PBEsol predicts that Cu3PSe4 (Pmn21, orthorhombic) (+1% axial strain in the [100] direction) has a mean atomic volume of 20.1 Å^3/atom. In experiments on unstrained Cu3PSe4 (Pmn21), the volume is 20.39 Å³/atom (diffraction).
PBEsol gives Sr2MnNbO6 (I4/m, tetragonal) a magnetic moment per atom of 0.40 μ_B/atom.
HSE06 gives Nb5WMo4 (P4/mmm) a formation energy of -0.12 eV atom⁻¹.
HSEsol predicts that CrPd2Ag (P4/mmm, tetragonal) (under 16 GPa) has a near-Fermi-level density of states (DOS, window half-width ≈ 0.2 eV) of 0.406 states/eV per atom, a spin polarisation in the vicinity of the Fermi level of 52.26 % and a largest single-site spin moment (m_max) of 3.673 Bohr magnetons.
PBEsol predicts that W3Ag2Ni (P4/mmm, tetragonal) has a near-Fermi-level density of states (DOS, window half-width ≈ 0.2 eV) of 0.799 states/eV per atom, an arithmetic mean of the Voigt and Reuss shear moduli of 75.61 GPa, a Young's modulus E in the Hill approximation of 204.8 GPa, a second-order elastic constant C11 of 455.5 GPa, a second-order elastic constant C12 of 121.5 GPa and a second-order elastic constant C13 of 165.7 GPa.
HSE06 predicts that LiS (P63/mmc, hexagonal) (under biaxial strain of +3% in the (0001) plane) has a calculated smallest valence-to-conduction band gap at the same k-point of 2.513 eV, a hole conductivity effective mass (directional harmonic mean) of 0.866 m_0, a strain energy per atom of 8.810 meV atom⁻¹ and a ⟨σ∥⟩ (tension positive) of 2.758 GPa.
LDA predicts that Pb2TcO4 (I4/mmm, tetragonal) has a formation energy of -1.46 eV atom⁻¹.
LDA gives Hf6C (P-31m, trigonal) a near-Fermi-level density of states (DOS, window half-width ≈ 0.2 eV) of 0.728 states/eV per atom.
PET-OMat-S (machine-learned potential) predicts that an atomically thin sheet of ScAlCl6 (under an in-plane biaxial strain of +1.5%) has a strain energy per atom of 2.339 meV atom⁻¹ and a mean in-plane 2D stress (positive = tensile) of 0.573 N/m.
PBEsol gives LiAcFeH6 (P3m1) (-1.5% uniaxial strain along [0001]) an electron band mass of 0.84 m_0.
HSE06 predicts that RbTlCu4Cl4I2 (Pm, monoclinic) has a calculated smallest valence-to-conduction band gap at the same k-point of 3.679 eV.
DD-RSH-CAM predicts that LiLaTi2O6 (R3, rhombohedral) has a calculated band gap of 5.21 eV.